According to PET-MAD-S 1.6 (machine-learned potential), trigonal InBAl2N4 in No. 156 has a volume of 10.6 Å^3/atom.

At the PBEsol level, orthorhombic Mo10Ge3Si3 in No. 42 (uniaxial strain ε = -3.6% along [100]) shows a density of states N(E) averaged over approximately E_F ± 0.4 eV of 0.601 states/eV per atom.

At the r2SCAN level, tetragonal barium pernitride in No. 139 shows a volume of 18.4 Å^3/atom. Experiment gives BaN2 (C2/c) a volume of 18.37 Å³/atom (295 K, diffraction).

According to rVV10, trigonal TaSi3C2Ge2 in No. 156 has a D_calc of 5.745 g/cm^3, a mean distance to the closest neighbouring atom of 2.154 Å, an a-axis length of 3.044 Å, a c lattice constant of 15.65 Å and an average distance from the Ta site to its first coordination shell of 2.122 Å.

At the r2SCAN level, ScCu2InO4 in C2/m (+0.75% uniaxial strain along [001]) shows a calculated bandgap of 1.49 eV.

According to PBEsol, Sn3Si5 in P3m1 (on the lattice of Ge3Si5) has a density of states N(E) averaged over approximately E_F ± 0.2 eV of 0.117 states/eV per atom.

According to PBE+D4, orthorhombic In5P4As in No. 44 (uniaxial strain ε = +1.5% along [010]) has a calculated minimum direct band gap of 0.253 eV.

According to SevenNet-0+D3(BJ) (machine-learned potential), trigonal Mo2SSeTe2 in No. 156 ((0001) in-plane biaxial strain of -0.75%) has an energy relative to the unstrained structure of 1.480 meV atom⁻¹ and a mean in-plane stress (negative in compression) of -1.486 GPa.

At the PBEsol level, orthorhombic InAl3As4 in No. 38 shows an enthalpy of formation of -0.36 eV/atom.

At the PW91 level, CoPd2Si6 in I4/mmm shows a density of states N(E) averaged over approximately E_F ± 0.2 eV of 0.232 states/eV per atom.

At the LDA level, zinc-blende ZnS in No. 216 ((001) in-plane biaxial strain of -1.2%) shows a lowest ω_opt(Γ) (< 0 if imaginary) of 299.0 cm⁻¹.

At the r2SCAN level, a 2D sheet of WVSSe3 (lattice fixed to that of WMoSSe3) (remark: doubtful) shows an E_vac − E_F of 5.40 eV.

According to PBEsol, Li2CuBr3 in P-3m1 has a bulk modulus B of 38 GPa.

At the SevenNet-l3i5 (machine-learned potential) level, cubic CsLiTa2O6 in No. 225 shows a volume of 13.3 Å^3/atom.

According to PBEsol, hexagonal gallium telluride in No. 194 has a calculated bandgap of 0.00 eV. Experiment gives GaTe (P63/mmc) a smallest direct gap of 1.45 eV (film, optical transmission).

According to PBEsol, InB4N5 in R3m has a density of states N(E) averaged over approximately E_F ± 0.2 eV of 0.198 states/eV per atom.